Calculated properties

Measurements on PbCl2 (Pnma) find a volume of 25.91 Å³/atom (diffraction). We ran B3LYP on cotunnite (plumbous chloride) and found that its volume is 30.3 Å³/atom.
In the lab, Ta (Im-3m) shows a volume of 18.06 Å³/atom (diffraction). We ran r2SCAN+D4 on Ta (space group Im-3m) and found that its volume is 18.0 Å³/atom.
Experiment gives TiSe2 (P-3m1) a C33 of 39 GPa (trigonal, single crystal, inelastic neutron scattering), a C44 of 14.3 GPa (trigonal, single crystal, inelastic neutron scattering) and a C66 of 39 GPa (trigonal, single crystal, inelastic neutron scattering). When 1T-titanium(IV) selenide is calculated with PBE+D3, the elastic constant C33 is 57.9 GPa, the elastic constant C44 is 21.6 GPa and the elastic constant C66 is 45.8 GPa.
As measured, CeTe3 (Cmcm) has b = 26.02 Å (single crystal, X-ray diffraction, on the paper's own axes). We ran BEEF-vdW on CeTe3 (cerium tritelluride) (space group Cmcm, No. 63) and found that its lattice constant a is 4.454 Å, its lattice constant b is 26.541 Å and its lattice constant c is 4.456 Å.
We ran PBE+U on Ni2P (space group P-62m) and found that its spin moment of Ni is 0.85 μB.
When CaSi2O5 (C2/c) is measured, the bulk modulus is 178.2 GPa (titanite A2/a, isothermal, A2/a phase stable above about 0.2 GPa, K' fixed at 4, high-pressure X-ray diffraction). When titanite-type CaSi2O5 is calculated with PBE0, the bulk modulus is 180 GPa.
We ran BLYP on Pb2O3 (space group P21/c) and found that its lattice constant a is 7.822 Å, its lattice constant b is 5.865 Å, its lattice constant c is 8.104 Å and its cell angle β is 112.24 degrees.
Experimentally, Cr2GeC (P63/mmc) has a bulk modulus of 169 GPa (anvil cell compression). When Cr2GeC MAX phase (space group P63/mmc) is calculated with revTPSS, the bulk modulus is 200 GPa.
When PdCrO2 delafossite is calculated with B3LYP, Reuss's bound, as under hydrostatic pressure, the bulk modulus is 168 GPa.
Experimentally, HoRh (Pm-3m) has a = 3.377 Å (diffraction). When HoRh (space group Pm-3m, No. 221) is calculated with HSE06+D3, the lattice constant a is 3.324 Å.
When Ti2AlC MAX phase is calculated with r2SCAN+rVV10, the elastic constant C33 is 298 GPa, the elastic constant C44 is 121 GPa and the elastic constant C66 is 131 GPa.
When Cs3Bi2I6Cl3 (space group P-3m1, No. 164) is calculated with r2SCAN+D4, the volume is 42.6 Å³/atom.